DFT results

[r2SCANh] MgCdS2 (Pmc21): calculated minimum direct band gap = 3.35 eV, density ρ = 3.49 g/cm³, formation energy with respect to competing phases = 12 meV/atom
[hybrid DFT (HSE06)] lithium orthotantalate (Li3TaO4) (P63mc): calculated minimum direct band gap = 7.10 eV, density ρ = 4.92 g/cm³ [lab value: Li3TaO4 (alloy, Fm-3m): smallest direct gap 4.95 eV (diffuse reflectance)]
[DFT (r2SCAN)] Na2CuGaF7 (Imma): calculated minimum direct band gap = 0.98 eV
[r2SCAN+rVV10] Cs2CaICl3 (Cmcm): enthalpy of formation = -2.41 eV/atom
[PBEsol+DMFT at 600 K] YCrSbO6 (C2), double counting: following, kelvin: 600: magnetic-ion share of the DOS at whichever edge of that gap has the smaller share = 72 %
[r2SCAN+U] Cs4Ni3F10 (Cmce): net spin moment = 0.00 μB/atom
[r2SCAN+U] sodium manganese trifluoride (NaMnF3) (I4/mcm): V/N = 13.3 Å³ per atom [lab value: NaMnF3 (Pnma): volume 12.76 Å³/atom (diffraction)]
[DFT (r2SCAN)] EuNi2Ir3 (P6/mmm): enthalpy of formation = -0.29 eV/atom
[DFT (r2SCAN)] Li8Sb2O7 (Cm): enthalpy of formation = -1.86 eV/atom
[DFT (r2SCAN)] Ag2ReF6 (P-31m) (remark: the magnetic order is undecided): maximum local magnetic moment = 1.48 μB, μ_0M_s = 0.00 T, energy gain of the FM state over the most stable alternative spin configuration = 0.0 meV per magnetic atom
[r2SCAN+rVV10] Na5Tl2Cl7 (Cmmm): enthalpy of formation = -1.84 eV/atom
[r2SCAN+rVV10] RbNi2Te2 (I4/mmm): enthalpy of formation = -0.46 eV/atom